At the DFT-PBEsol level, Nb₂MoGe₂Si₄ (space group C2) (at p = 6 GPa) shows an electronic density of states near the Fermi level (within about 0.2 eV) of 0.347 states/eV per atom. In experiments on Cu3AsS4 (I-42m) at ambient pressure, the band gap is 1.2 eV. According to revTPSS, Cu₃AsS₄ (space group I-42m) (at p = 3 GPa) (remark: doubtful: the gap is so narrow that the bands may be crossed or inverted) has a calculated lowest direct band-gap energy E_dir of 0.124 eV. At the MACE-MPA-0 (machine-learned potential) level, Mn₂Fe₃Sn₃ (space group Pmmm) shows a volume per atom of 15.7 Å³ per atom. According to DFT-PBEsol, MnFe6 (space group C2/m) (+2% uniaxial strain along [010]) (remark: not the ground state; doubtful) has a volume per atom of 10.1 Å³ per atom. According to HSE06+D3(BJ), Hf₂Zr₂S₇Se (space group P3m1) has an onset energy of strong light absorption (abs. coeff. 10/μm) of 2.350 eV, a reflectance R at λ = 589 nm of 31.50 %, a real refractive index (589 nm) of 3.555, a k at 589 nm of 0.115, a real refractive index (193 nm) of 2.566 and a k at 193 nm of 1.700. At the WC level, Ag₂ZnGa₂S₅ (space group Cm) shows a calculated band gap of 0.56 eV. According to DFT (r2SCAN), CePt₄In (space group F-43m) (+1% equibiaxial strain in (001)) has a volume per atom of 18.6 Å³ per atom. At the HISS level, RbCl2 (space group I4/mmm) (+3% biaxial strain in the (110) plane, other dimensions held) shows a calculated band gap of 5.24 eV. At the DFT (r2SCAN) level, Nb₁₂InAl₃ (space group Pmmm) (-1.5% [010] uniaxial strain) shows a distance from Nb to its farthest first-shell neighbor of 3.273 Å and a mean transverse normal strain of 0.526 %. At the DFT (LDA) level, Cu₄SnSb (space group P4mm) shows a calculated band gap of 0.00 eV. At the DFT (LDA) level, Ru₂MoCrN₄ (space group P-6m2) shows an electronic density of states near the Fermi level (within about 0.2 eV) of 0.776 states/eV per atom. At the hybrid DFT (HSE06) level, Ba₂Al₂O₅ (space group P4/mmm) (at p = 10 GPa) (remark: doubtful) shows a hole conductivity effective mass (directional harmonic mean) of 0.966 m_e. According to PBEsol+DMFT, MnCo₃Al₂ (space group P-3m1) (+3% [0001] uniaxial strain, lateral dimensions fixed) has a maximum long-time d-shell magnetic moment in the paramagnetic phase of 3.271 Bohr magnetons and a max. d-shell μ_inst of 3.486 Bohr magnetons. At the r2SCAN+D3(BJ) level, CTe₂ (space group P4₂/mnm) shows an electron effective mass m* of 0.65 m_e. At the r2SCAN+D3(BJ) level, Bi₄As₂Se₃ (space group P-3m1) shows a hole conductivity effective mass (directional harmonic mean) of 0.252 m_e. According to PET-OMat-S (machine-learned potential), Nb₂VN₃ (space group I4/mmm) has a volume per atom of 10.5 Å³ per atom. According to DFT (r2SCAN), VRuCoAg (space group Pmmm) (remark: doubtful) has a volumetric mass density of 9.566 g/cc, a mean distance to the closest neighbouring atom of 2.620 Å, an a of 3.658 Å, a unit-cell parameter b of 3.752 Å, a lattice parameter c of 4.032 Å and an average Ag-site bond length (12 nearest neighbors) of 2.699 Å. According to DFT-PBEsol, Re₂IrNi₃Ga₂ (space group P-4m2) (remark: without LO-TO splitting) has a highest optical phonon frequency at Γ of 253 cm-1. At the r2SCAN+D4 level, Hg₄Se₃S (space group Cc) shows an optical transition energy (median) of 4.205 eV. At the DFT (r2SCAN) level, TlAlPo₂ (space group I4/mcm) ((001) biaxial strain, ε∥ = +4.5%, ε⊥ = 0) shows an optical transition energy (median) of 3.268 eV, a strain energy of 18.55 meV atom⁻¹ and an average in-plane stress (tensile positive) of 1.759 GPa. According to SevenNet-0 (machine-learned potential), InCuSb (space group F-43m) has a compression modulus of 59 GPa. At the TPSS level, MoTi2NbN4 (space group R3m) (remark: doubtful: it includes the strain energy of another functional's geometry) shows a formation energy per atom of -1.16 eV atom⁻¹. According to r2SCAN+SOC, LuAgMo₂O₈ (space group P-3m1) (at p = 15 GPa) has an electron effective mass m* of 1.53 m_e. According to hybrid DFT (HSE06), Ti2SnZrS8 (space group P3m1) has a calculated lowest direct band-gap energy E_dir of 1.288 eV and a hole conductivity effective mass (directional harmonic mean) of 0.958 m_e.